Task: estimate the DFT-r2SCAN result for InAsO4 (space group C2221, #20) (remark: doubtful: two programs disagree under PBEsol).
Answer: average volume per atom 14.6 Å^3/atom

Q: What does DFT-r2SCAN give for ZrTi2PtSi4 (space group Pm)?
A: The density of states within about 0.2 eV of the Fermi energy is 0.457 states/eV per atom.

Q: What does HISS give for Ga2Rh4CrCd (space group P4/mmm, #123)?
A: The average volume per atom is 14.1 Å^3/atom.

Task: estimate the rev-vdW-DF2 result for AuSi6F5 (space group Cmcm, #63).
Answer: reflectance R at λ = 589 nm 23.16 %, real part of the complex refractive index at 589 nm 2.136, absorption index k at 589 nm 1.134, real part of the complex refractive index at 193 nm 1.605 and absorption index k at 193 nm 1.704

Task: estimate the SevenNet-l3i5 (machine-learned potential) result for Ta2SrCa3O9 (space group P-3m1, #164).
Answer: E_form -2.87 eV/atom

Q: What does DFT-PBEsol give for Eu2GeN2O2 (space group P-3m1, #164)?
A: The E_form is -1.45 eV/atom.

Q: What does DFT-r2SCAN give for Sc3LaAs4 (space group Cmmm, #65)?
A: The mass density is 5.197 g cm⁻³, the nearest-neighbor distance averaged over all atoms is 2.785 Å, the cell length a is 8.032 Å, the cell length b is 11.35 Å, the c is 4.019 Å and the mean distance d_avg of the 6 nearest atoms from the Sc site is 2.805 Å.

Q: What does WC give for LiAg2SbS4 (space group I-42m, #121) (remark: doubtful: the gap is so narrow that the bands may be inverted)?
A: The hole conductivity effective mass (directional harmonic mean) is 0.231 m_0.

Task: estimate the EAM (force field) result for AlNi5 (space group Pmmn, #59).
Answer: B_0 141 GPa

Task: estimate the DFT-r2SCAN result for In4AgPt2 (space group R-3m, #166) (at the lattice parameters of Ni2AgIn4).
Answer: B_0 147 GPa

Task: estimate the AM05 result for MgHf4N2Te (space group P-6m2, #187).
Answer: density of states within about 0.2 eV of the Fermi energy 0.470 states/eV per atom

Q: What does DFT-r2SCAN give for GeRhF6 (space group R-3, #148)?
A: The density of states within about 0.2 eV of the Fermi energy is 0.454 states/eV per atom, the degree of spin polarisation around E_F is 100 % and the largest local magnetic moment (spin contribution) is 0.876 Bohr magnetons.

Task: estimate the DFT-PBEsol result for Li5K7Sb4O16 (space group P2, #3).
Answer: average volume per atom 14.3 Å^3/atom

Task: estimate the DFT-r2SCAN result for Ag3HfRh8 (space group P3m1).
Answer: mass density 11.71 g cm⁻³, nearest-neighbor distance averaged over all atoms 2.656 Å, cell length a 5.108 Å, c 8.318 Å and mean distance d_avg of the 16 nearest atoms from the Ag site 3.021 Å

Task: estimate the DFT-PBEsol result for beta-tridymite SiO2 (space group P63/mmc, #194) (shear strain of +3.6% between the [1-100] and [0001] directions) (remark: doubtful).
Answer: hole conductivity effective mass (directional harmonic mean) 1.459 m_0

Q: What does vdW-DF-cx give for ZrLiCsF6 (space group P312, #149) (biaxial ε_∥ = -1.5%, (0001) plane)?
A: The hole conductivity effective mass (directional harmonic mean) is 2.507 m_0.

Q: What does PET-OMat-S (machine-learned potential) give for orthorhombic AgCNS?
A: The average volume per atom is 21.8 Å^3/atom.
As measured, it has a volume of 20.16 Å³/atom (diffraction).

Q: What does r2SCAN+D3(BJ) give for C5H16N2O10P2 (space group P-1) (at 2 GPa) (remark: doubtful: the cell isn't fully relaxed)?
A: The CBM effective mass is 8.64 m_0.

Q: What does PET-OMat-S (machine-learned potential) give for CuPdV2 (space group P4/mmm, #123)?
A: The Hill shear modulus is 69.31 GPa, the Young's modulus E in the Hill approximation is 184.1 GPa, the c11 is 227.4 GPa, the c12 is 183.7 GPa, the c13 is 132.5 GPa and the c33 is 256.9 GPa.

Task: estimate the DFT-r2SCAN result for MnHf6As2 (space group P-62m, #189).
Answer: E_form -0.63 eV/atom

Q: What does GLLB-SC give for B8P6SbAs (space group Amm2) (-2.4% uniaxial strain along [001])?
A: The hole conductivity effective mass (directional harmonic mean) is 0.342 m_0.

Task: estimate the HSEsol result for W2Mo2SeTe7 (space group P3m1).
Answer: theoretical minimum vertical band gap 0.893 eV

Q: What does DFT-HSE06 give for AlGaNSb (space group P3m1, #156)?
A: The theoretical band gap is 0.00 eV.

Q: What does DFT-r2SCAN give for Ta3WAs4 (space group Cm)?
A: The E_form is -0.44 eV/atom.